DFT results

1. α-Zr (space group P63/mmc, No. 194): HSE06+D3 unit-cell edge length a 3.185 Å, cell parameter along the c axis 5.041 Å [experimental value: a = 3.232, c = 5.148 Å (298 K)]
2. beta-Ga2Se3 (space group Cc, No. 9): vdW-DF2 average volume per atom 28.2 A^3/atom [experimental value: volume = 24.56 Å³/atom (diffraction)]
3. zinc-blende GaAs: LAK (remark: without LO-TO splitting) ω_max(Γ) 263 1/cm [experimental value: highest zone-centre phonon = 269.1 cm⁻¹ (polycrystal, 295 K, micro-Raman)]
4. double perovskite BiNaCs2Cl6: BEEF-vdW calculated smallest direct band-gap energy Eg,dir 3.95 eV
5. Zn3P2S8 (space group P-4n2, No. 118): revPBE unit-cell edge length a 8.060 Å, cell parameter along the c axis 9.263 Å [experimental value: a = 7.823, c = 9.053 Å (diffraction)]
6. rock-salt NaF: PBE0 Debye characteristic temperature 485 K [experimental value: Debye temperature = 491 K]
7. A-type Pr2O3, using the r²SCAN-relaxed structure: PBE0 (remark: 4f levels left out) calculated band gap 5.92 eV [experimental value: band gap = 3.9 eV (single crystal, optical absorption edge)]
8. InBr (space group Cmcm, No. 63): optB88-vdW unit-cell edge length a 4.525 Å, b lattice parameter 12.437 Å, cell parameter along the c axis 4.661 Å [experimental value: a = 4.46, b = 12.39, c = 4.73 Å (diffraction, on the paper's own axes)]
9. CuCrO2 (space group R-3m): r2SCANh modulus of elasticity in shear (isotropic) 62.0 GPa, effective isotropic Young modulus Y 167 GPa, isotropic Poisson's ratio 0.344, elastic stiffness c11 253 GPa, elastic stiffness c12 83.7 GPa, elastic stiffness c13 134 GPa [experimental value: C11 = 242 GPa (experimental value quoted from Aktas et al.)]
10. CsCl-type PdLu (space group Pm-3m, No. 221): PET-MAD (a learned potential that was trained on r2SCAN), at its own relaxed structure and not DFT's average volume per atom 19.8 A^3/atom [experimental value: volume = 20.04 Å³/atom (diffraction)]
11. Rb3Nb2AsSe11 (space group Cc): HSE06+D3 average volume per atom 27.2 A^3/atom [experimental value: volume = 29.12 Å³/atom (diffraction)]
12. ZnBaF4 (space group Cmc21, No. 36): optB86b-vdW average volume per atom 14.9 A^3/atom [experimental value: volume = 14.87 Å³/atom (200 K, diffraction)]
13. beta-GeS2 (space group P21/c, No. 14): revTPSS (remark: it relaxed far from the starting structure) ΔEf -0.38 eV per atom [experimental value: formation enthalpy = -0.431 eV per atom (at 298 K, by fluorine bomb calorimetry)]
14. PrB6 (space group Pm-3m, No. 221): RPBE average volume per atom 10.4 A^3/atom [experimental value: volume = 10.00 Å³/atom (diffraction)]
15. VCsO3 (space group Pbcm, No. 57): PBE+U (remark: it relaxed far from the starting structure) ΔEf -2.46 eV per atom
16. NaSi3BO8 (space group P-1): vdW-DF2 elastic stiffness c33 120 GPa, elastic stiffness c44 58.3 GPa, elastic stiffness c66 38.1 GPa
17. orthoferrite FeSmO3 (space group Pnma, No. 62): DFT (PBEsol) unit-cell edge length a 5.635 Å, b lattice parameter 7.607 Å, cell parameter along the c axis 5.314 Å [experimental value: a = 5.599 Å (301 K, synchrotron powder XRD, on the paper's own axes)]
18. hcp Ru (space group P63/mmc, No. 194): LAK average volume per atom 14.0 A^3/atom [experimental value: volume = 13.57 Å³/atom (diffraction)]
19. VAgRb2S4 (space group Fddd, No. 70), r2SCAN+rVV10 optimized structure: evGW0 calculated smallest direct band-gap energy Eg,dir 3.33 eV
20. ZrCl4 (space group P2/c, No. 13): SCAN unit-cell edge length a 6.426 Å, b lattice parameter 7.464 Å, cell parameter along the c axis 6.272 Å, β angle 108.42 degrees [experimental value: a = 6.361, b = 7.407, c = 6.256 Å (X-ray diffraction, on the paper's own axes)]
21. trogtalite (CoSe2): r2SCANh Debye characteristic temperature 279 K [experimental value: Debye temperature = 345 K (calorimetric, low-temperature specific heat)]
22. NbCuK2S4 (space group Fddd, No. 70): HSEsol average volume per atom 25.8 A^3/atom [experimental value: volume = 26.50 Å³/atom (diffraction)]
23. Zn2MoO4(SeO3) (space group P21), on the r2SCAN structure: DD-RSH-CAM with spin-orbit coupling calculated smallest direct band-gap energy Eg,dir 6.91 eV
24. Au2Ti (space group I4/mmm, No. 139): MACE-MPA-0 (a learned potential that was trained on PBE), at its own relaxed structure and not DFT's average volume per atom 17.2 A^3/atom [experimental value: volume = 16.74 Å³/atom (diffraction)]
25. Ba5B3O9F (space group Pnma, No. 62): DFT-LDA ΔEf -3.20 eV per atom
26. B2 AlRu: PBEsol, at 300 K with vibrations, on the crystal relaxed again in that average volume per atom 13.3 A^3/atom [experimental value: volume = 13.39 Å³/atom (diffraction)]
27. cubic BAs: vdW-DF2 (remark: without LO-TO splitting) ω_max(Γ) 644 1/cm [experimental value: highest zone-centre phonon = 697.7 cm⁻¹ (zinc blende, single crystal, Raman spectroscopy)]
28. TiCl4 (space group P21/c, No. 14): MACE-MPA-0 (a learned potential that was trained on PBE), at its own relaxed structure and not DFT's ΔEf -1.60 eV per atom
29. sodalite-type WAl6Ca4O16 (space group I-43m, No. 217): B3LYP bulk modulus K 87 GPa [experimental value: WAl6Ca4O16 (sodalite type): bulk modulus = 59 GPa]
30. fluorite CaF2: SCAN bulk modulus K 93 GPa [experimental value: bulk modulus = 86 GPa (from measured single-crystal elastic constants)]
31. SbSeI (space group Pnma): r2SCAN0 ΔEf -0.36 eV per atom [experimental value: formation enthalpy = -22.3 kcal/mol, or -0.322 eV/atom (vapour pressure measurement)]
32. Ag2Gd (space group I4/mmm, No. 139): r2SCAN0 unit-cell edge length a 3.763 Å, cell parameter along the c axis 9.283 Å [experimental value: a = 3.728, c = 9.296 Å (MoSi2 type, X-ray diffraction)]